Simulation summary

DFT (PBEsol) predicts that FeAu (Pm-3m) (remark: not the ground state) has a volume of 15 Å^3/atom. rev-vdW-DF2 predicts that MoS6SnV (P3m1) (pressure: 3 GPa) has a volume of 18 Å^3/atom. CHGNet 0.3.0+D3(BJ) (machine-learned potential) gives C4H8I4Sn (P-421c) (pressure: 3 GPa) a volume of 15 Å^3/atom. In the lab, C4H8I4Sn (P-421c) at ambient pressure shows a volume of 19.25 Å³/atom (298 K, diffraction). SevenNet-l3i5 (machine-learned potential) gives Al2Cu2Pd2TiZr (P-4m2) (+2.25% uniaxial strain parallel to [001]) a volume of 15 Å^3/atom. DFT (PBEsol) gives Ti5VAg8 (Cmmm) (remark: not the ground state) a volume of 16 Å^3/atom. MEAM (force field) gives Fe2Mn3Ni2 (Imm2) a volume of 12 Å^3/atom. BEEF-vdW gives Al3Fe5 (Cmmm) (+0.75% uniaxial strain parallel to [001]) (remark: doubtful) a volume of 12 Å^3/atom. DFT (PBEsol) predicts that SrRu2GeAs (Fmm2) (Fmm2 order) (remark: doubtful: it relaxed to a cell whose proportions differ from the given one's by over 8%) has a volume of 19 Å^3/atom. r2SCAN+D3(BJ) gives Kr (P63/mmc) (pressure: 8 GPa) a volume of 29 Å^3/atom. r2SCAN meta-GGA predicts that InN2Sc (P-3m1) (ordered, space group P-3m1, 25% unlike pairs) has a volume of 14 Å^3/atom. WC predicts that AgAuCu2 (I-4m2) has a volume of 14 Å^3/atom. r2SCAN meta-GGA gives Cu3KRb2Sb2 (R-3m) a volume of 31 Å^3/atom. r2SCAN meta-GGA gives As2Ba2Sr (P-3m1) a volume of 37 Å^3/atom. r2SCAN+D3(BJ) predicts that CS2 (Pnma) has a volume of 26 Å^3/atom. optB88-vdW gives Pb3STe2 (P-3m1) a volume of 33 Å^3/atom. PET-MAD-S 1.6 (machine-learned potential) predicts that Br4Na2Zn (Cmmm) (ε_biax = -1% in the (001) plane) has a volume of 28 Å^3/atom. Experiment gives unstrained Br4Na2Zn (Pnma) a volume of 29.81 Å³/atom (diffraction). DFT-LDA gives BrF2Na (R-3m) (pressure: 10 GPa) a volume of 14 Å^3/atom. PET-OMat-S (machine-learned potential) predicts that Al3Hf5 (I4/mcm) has a volume of 20 Å^3/atom. DFT (PBEsol) gives BiCa2CdP (Cmc21) a volume of 26 Å^3/atom. AM05 predicts that PdPtSi2 (P4mm) has a volume of 14 Å^3/atom. EAM (force field) gives Al12CoPt3 (P4/mmm) (ε_biax = -1.5% in the (001) plane) a volume of 15 Å^3/atom. DFT (PBEsol) gives Hg2Mg2S3Te (Pmmm) a volume of 21 Å^3/atom. r2SCAN+D3(BJ) predicts that C18H12N2O2 (C2) has a volume of 10 Å^3/atom. r2SCAN+D3(BJ) gives AsRuSr (P4/nmm) a volume of 25 Å^3/atom. r2SCAN meta-GGA predicts that Pb4Se3Te3Zn2 (C2/m) (pressure: 3 GPa) has a volume of 27 Å^3/atom. MS-PBEl predicts that CMgTi3 (Pm-3m) has a volume of 16 Å^3/atom. PET-MAD-S 1.6+D3(BJ) (machine-learned potential) predicts that Bi2OSe2 (P4/nmm) (pressure: 2 GPa) has a volume of 23 Å^3/atom. rVV10 predicts that C10H10Br4 (P21/c) has a volume of 12 Å^3/atom. In the lab, it shows a volume of 12.87 Å³/atom (298 K, diffraction). r2SCAN+rVV10 gives Ag2Br6W (R-3) (ε_biax = -0.75% in the (0001) plane) a volume of 26 Å^3/atom. DFT (PBEsol) gives zincblende PoZn a volume of 31 Å^3/atom. In the lab, it shows a volume of 31.39 Å³/atom (diffraction). r2SCAN meta-GGA gives Cr3S4 (R-3) (pressure: 2 GPa) a volume of 16 Å^3/atom. As measured, Cr3S4 (C2/m) at ambient pressure has a volume of 15.71 Å³/atom (diffraction). MS2 predicts that CuInSe4Sn (Imma) has a volume of 24 Å^3/atom.